PBE run on Ga2AlSb3 (Cc) finished: cell volume per atom = 30 A^3/atom
PBEsol run on IrFe2Pt (P4/mmm) finished: mass density = 15.80 g cm⁻³, mean distance to the closest neighbouring atom = 2.618 Å, lattice parameter along the a axis = 3.833 Å, lattice constant c = 3.568 Å, avg. NN distance at the Ir site (12 neighbors) = 2.649 Å
optB88-vdW run on hexagonal Ge2Sb2Te5 (remark: doubtful: it includes the strain energy of another functional's geometry) finished: formation enthalpy = -0.1 eV atom⁻¹; vs observed: formation enthalpy -96.16 kJ/mol, or -0.1107 eV/atom (layered tetradymite-like, 298 K, silver-saturated, extrapolated from 455-505 K, EMF of galvanic cells)
optB86b-vdW+U run on rhombohedral BaTiO3 (R3m, no. 160), (0001) biaxial strain, ε = +1.6% (remark: doubtful) finished: cell volume per atom = 13 A^3/atom; vs observed: unstrained BaTiO3 (R3m): volume 12.83 Å³/atom (diffraction)
PBE run on Hf3S4Se2, 2D slab, uniaxial strain of +1% in the sheet plane, transverse to the shortest primitive vector, no Poisson relaxation finished: mean distance to the closest neighbouring atom = 2.577 Å, thickness between the outermost atoms = 3.278 Å, shortest Hf nearest-neighbour distance = 2.538 Å, distance from Hf to its farthest first-shell neighbor = 2.695 Å
r2SCAN run on FeCr3C4 (Pmmm, no. 47) finished: net magnetic moment μ = 0.9 Bohr magnetons per atom
r2SCAN run on MnCoPd (P3m1) finished: DOS within ~0.2 eV of EF = 0.747 states/eV per atom, average Fermi velocity = 4.239 10⁵ m/s, near-EF spin polarization = -66.43 %, max. atomic spin moment ms = 3.897 μ_B
PET-OMat-S+D3(BJ) (machine-learned potential) run on BiSbTe3 (R3m, no. 160), +2.25% [1-100] uniaxial strain finished: cell volume per atom = 33 A^3/atom
r2SCAN run on CaMnF4 (I4/mcm, no. 140), (001) biaxial strain, ε = +2.4% finished: net magnetic moment μ = 0.8 Bohr magnetons per atom
GFN1-xTB (tight binding) run on ordered In0.5Ga0.5N (P3m1, no. 156), (10-10) biaxial strain, ε = -1% (remark: without LO-TO splitting) finished: ω_max(Γ) = 476 cm^-1
B3LYP run on r-BN finished: calculated VBM–CBM gap = 5.8 eV; vs observed: optical gap 5.95 eV (3-layer polytype, 8 K, micro-photoluminescence)
PBEsol run on Al4PAs2Sb (Pmm2, no. 25), +0.5% [001] uniaxial strain finished: lattice parameter along the a axis = 4.061 Å, length of lattice vector b = 4.062 Å, lattice constant c = 11.53 Å, mass density = 3.584 g cm⁻³, mean distance to the closest neighbouring atom = 2.467 Å, shortest Al nearest-neighbour distance = 2.413 Å
PBE run on MnPS3 (C2/m, no. 12), sheared by +1.8% between the [010] and [100] axes finished: max. atomic spin moment ms = 4.130 μ_B; vs observed: unstrained MnPS3 (monoclinic layered, antiferromagnetic, C2/m): ordered moment 4.43 μB (for Mn, neutron powder diffraction)
HSE06@PBE run on Ca2ZrHfO6 (Fm-3m) finished: calculated VBM–CBM gap = 5.4 eV
SevenNet-0 (machine-learned potential) run on KCuNbN2 (P-4m2, no. 115) finished: formation enthalpy = -0.3 eV atom⁻¹
r2SCAN run on WS2, 2D slab, uniaxial strain εxx = +0.5%, x ∥ shortest lattice vector finished: conduction band minimum below the vacuum level = 4.1 eV